Computed values

When rhombohedral GaAlO₃ in R-3, no. 148 (+0.8% biaxial strain in the (0001) plane) is calculated with HSE06@PBE, the computed smallest direct gap is 5.384 eV. As measured, GaAlO3 (alloy, R-3c) has a band gap of 6.45 eV (film, XPS energy-loss onset).

When cubic CsPbBr3 in Pm-3m is calculated with HSEsol, the computed smallest direct gap is 2.373 eV.

We ran GW (G0W0@PBE) on trigonal In₃ScAl₂N₆ in P31m, no. 157 (-2.4% uniaxial strain along [11-20]) and found that its computed smallest direct gap is 1.844 eV.

When spinel MgAl₂S₄ is calculated with WC, the computed smallest direct gap is 2.462 eV. Experimentally, MgAl2S4 (Pnma) has a band gap of 4.33 eV (single crystal, 13 K, optical absorption).

We ran HSE06@PBE on monoclinic Na₃BS₃ in C2/c, no. 15 (+4.5% shear strain between [001] and [010]) and found that its computed smallest direct gap is 3.800 eV.

We ran HSE06@PBE on rhombohedral ordered SnS₀.₅Se₀.₅ in R-3m, no. 166 (at 2 GPa) (remark: doubtful: the gap is so narrow that the bands may be crossed or inverted) and found that its computed smallest direct gap is 0.142 eV.

We ran PBEsol on alpha-Si3N4 in P31c (-1% biaxial strain in the (11-20) plane) and found that its computed smallest direct gap is 4.489 eV. In experiments on unstrained Si3N4 (P31c), the optical gap is 5.6 eV (powder, diffuse reflectance edge).

We ran PBEsol0 on tetragonal SrMgTi₂O₆ in I4mm, no. 107 and found that its computed smallest direct gap is 4.963 eV.